MgZnO2 (I-42d) by DFT (PBE) -> lowest Γ-point phonon frequency excluding acoustic modes (imaginary reported as negative) 146.9 cm^-1, ε$_∞$ (isotropic average) 3.735
Ti$_4$NbN$_5$ (C2/m, monoclinic), uniaxial strain ε = +1% along [100] by PET-OMAD-S (machine-learned potential) -> strain energy E$_s$ 0.896 meV/atom, axial stress under uniaxial loading (tensile positive) 2.980 GPa
SbGaN2 (P3m1) by DFT-LDA (remark: without LO-TO splitting) -> top zone-centre optical mode 654 cm^-1
MgCu$_3$O$_4$ (P3m1, trigonal) by MACE-MPA-0 (machine-learned potential) -> lowest Γ-point phonon frequency excluding acoustic modes (imaginary reported as negative) 49.75 cm^-1
LiCuIBr (P3m1) by r2SCAN meta-GGA -> static dielectric constant ε$_0$ 5.9
WMoGe2Si2 (Cm), +1% biaxial strain in the (001) plane by DFT (PBEsol) -> density of states N(E) averaged over approximately E$_F$ ± 0.4 eV 0.198 states/eV per atom, strain energy E$_s$ 4.304 meV/atom, half-trace of the in-plane stress tensor (compression negative) 4.888 GPa
W3MoGe3Si5 (P4mm), +2.4% biaxial strain in the (001) plane, other dimensions held by DFT (PBEsol) -> mean nearest-neighbour (NN) spacing 2.609 Å, shortest bond length from Si to its first coordination sphere 2.575 Å, maximum first-shell bond length around silicon 2.729 Å
Ruddlesden-Popper Sr3Mo2O7 (I4/mmm) by WC -> density of states N(E) averaged over approximately E$_F$ ± 0.4 eV 0.370 states/eV per atom
trigonal Te (P3121), +1.2% uniaxial strain along [1-100] by DFT (PBEsol) -> strain energy E$_s$ 0.321 meV/atom, axial stress under uniaxial loading (tensile positive) 0.370 GPa
Zn$_2$Ga$_3$AlO$_8$ (R$\bar{3}$m, rhombohedral), +1.5% (0001) biaxial strain by DFT (PBEsol) (remark: doubtful) -> hole effective mass (harmonic mean over directions) 1.415 m_e
PAsO4 (Cmcm) by r²SCAN+D3(BJ)-ATM -> ΔE$_f$ -1.69 eV/atom
trigonal selenium (P3$_2$21, trigonal) by r2SCAN meta-GGA -> arithmetic mean of the Voigt and Reuss shear moduli 7.74 GPa, VRH Young's modulus 19.65 GPa, C$_{11}$ 13.45 GPa, C$_{12}$ 5.39 GPa, C$_{13}$ 13.80 GPa [observed: shear modulus 6.46 GPa (gray), Young's modulus 23.4 GPa (hexagonal, isotropic average from single-crystal elastic constants, ultrasonics), C11 19.8 GPa (single crystal), C12 6.6 GPa (at room temperature, on a single crystal), C13 25.2 GPa (trigonal, single crystal, 298 K)]
La$_2$YLuO$_6$ (Pm, monoclinic), -1.6% (100) biaxial strain by DFT (PBE) (remark: doubtful) -> CBM effective mass 1.51 m_e
AgLi$_2$CuS$_2$ (P$\bar{6}$m2, hexagonal), P = 8 GPa by DFT-LDA -> volume 13.4 Å³ per atom
GeSSe, 2D form by HSEsol (remark: doubtful: the step to a band edge, which was taken from another method's bands, may not hold here) -> computed VBM–CBM gap 0.64 eV
zinc-blende SnC (F-43m), -0.8% uniaxial strain along [110] by WC -> computed VBM–CBM gap 0.73 eV
PbGe (R$\bar{3}$m, rhombohedral) by DFT-LDA -> density of states N(E) averaged over approximately E$_F$ ± 0.2 eV 0.463 states/eV per atom, mean magnitude of the group velocity on the Fermi surface 9.722 10⁵ m/s
GeSi3 (Cm) by DFT (PBEsol) -> computed minimum direct band gap 0.507 eV
SnSi$_3$CGe$_3$ (Pmm2, orthorhombic) by rSCAN (remark: doubtful: it includes the strain energy of another functional's geometry) -> ΔE$_f$ 0.27 eV/atom
HfTi$_2$VO$_8$ (P2, monoclinic), uniaxial strain ε = +2% along [010] by PET-OMat-S (machine-learned potential) -> volume 12.4 Å³ per atom
TaNbO5 (Pm), -1% uniaxial strain along [001] by DFT-LDA (remark: doubtful) -> mean nearest-neighbour (NN) spacing 1.893 Å, shortest bond length from O to its first coordination sphere 1.834 Å
Al2SeS, sheet by DFT-LDA -> IP 6.20 eV
Ag$_2$AlInTe$_4$ (I$\bar{4}$, tetragonal) by PET-OMat-S (machine-learned potential) -> arithmetic mean of the Voigt and Reuss shear moduli 14.63 GPa, VRH Young's modulus 38.98 GPa, C$_{11}$ 51.39 GPa, C$_{12}$ 33.07 GPa, C$_{13}$ 32.82 GPa, C$_{33}$ 49.03 GPa
LiPd$_2$Sn (Fm$\bar{3}$m, cubic) by PET-MAD-S 1.6 (machine-learned potential) (remark: without LO-TO splitting) -> top zone-centre optical mode 348 cm^-1